DFT results

Ca1 Mn1 Sb2 (space group I4/mmm) (at 8 gigapascals) was studied in DFT (PBEsol), where its largest spin moment on one atom equals 3.132 μB.

Within MACE-MPA-0 (machine-learned potential), PbTe2O5 (space group P21/c) (remark: without LO-TO splitting) is found to have a highest zone-center phonon of 760 cm⁻¹.

In1 Ni1 O5 Sr2 (space group Ima2) was studied in DFT (r2SCAN), where its largest spin moment on one atom equals 1.230 μB.

Within MACE-MPA-0 (machine-learned potential), Ag1 O6 Sb1 Ti2 (space group R3) (remark: without LO-TO splitting) is found to have a highest zone-center phonon of 680 cm⁻¹.

ordered Sn$_{0.75}$Ge$_{0.25}$O$_2$ (space group C2/m) (-3% isotropic strain within the (001) plane) was studied in DFT (PBEsol), where its lattice constant a equals 9.032 Å, its lattice constant b equals 6.089 Å, its lattice constant c equals 4.885 Å, its density equals 6.882 g/cm³, its mean distance to the nearest neighbour equals 1.952 Å and its shortest distance from Sn to its first shell of neighbours equals 2.011 Å.

Within DFT (PBEsol), ordered CdS$_{0.5}$Te$_{0.5}$ (space group P3m1) (remark: doubtful) is found to have a shear modulus (Hill average) of 13.06 GPa, a Young's modulus (Hill average) of 35.95 GPa, an elastic constant C11 of 65.88 GPa, an elastic constant C12 of 42.24 GPa, an elastic constant C13 of 35.15 GPa and an elastic constant C33 of 79.20 GPa.

Mg2 N2 Sr1 (space group P4mm) (-1.5% uniaxial deformation along [100]) was studied in DFT (PBEsol) (remark: without LO-TO splitting), where its highest zone-center phonon equals 638 cm⁻¹.

Within MACE-MPA-0 (machine-learned potential), Hf1 P2 S6 (space group Fdd2) (remark: without LO-TO splitting) is found to have a highest zone-center phonon of 593 cm⁻¹.

GaAl3As4 (space group Pm) (+1.5% shear strain between [001] and [100]) was studied in HSE06@PBE, where its calculated band gap equals 1.7 eV. Experiment gives unstrained Ga0.25Al0.75As (alloy, F-43m) a band gap of 2.0 eV (300 K, indirect, Schottky barrier photoresponse).

Within MACE-MPA-0 (machine-learned potential), Ba3 Fe1 N3 (space group P6$_3$/m) is found to have a formation energy of -0.6 eV per atom.

Within DFT (PBE), O6 Pb2 Sn1 Zr1 (space group R3m) (-1.5% uniaxial deformation along [0001]) is found to have an energy relative to the unstrained cell of 1.773 meV/atom and a uniaxial stress, positive in tension of -2.334 GPa.

Pb$_2$ZrTiO$_6$ (lead zirconate titanate 50/50) (space group Pmm2) was studied in MACE-MPA-0 (machine-learned potential) (remark: doubtful: it relaxed to a cell whose proportions differ from the given one's by over 8%), where its bulk modulus equals 63 GPa. In experiments on PbZr0.5Ti0.5O3 (alloy), the bulk modulus is 76 GPa (ceramic, sample possibly porous).

Al1 In1 O3 (space group Cm) was studied in DFT (PBEsol), where its formation energy equals -2.2 eV per atom.

D019 Ti$_3$Ga was studied in PET-OMat-S (machine-learned potential), where its volume equals 16 Å³ per atom. In the lab, it shows a volume of 16.54 Å³/atom (diffraction).

Cu2PF (space group P-4m2) was studied in DFT (PBE), where its formation energy equals -0.5 eV per atom.

ordered Mg$_{0.25}$Zn$_{0.75}$O (space group I$\bar{4}$2m) (+1.5% isotropic strain within the (001) plane) was studied in DFT (PBEsol), where its volume equals 12 Å³ per atom.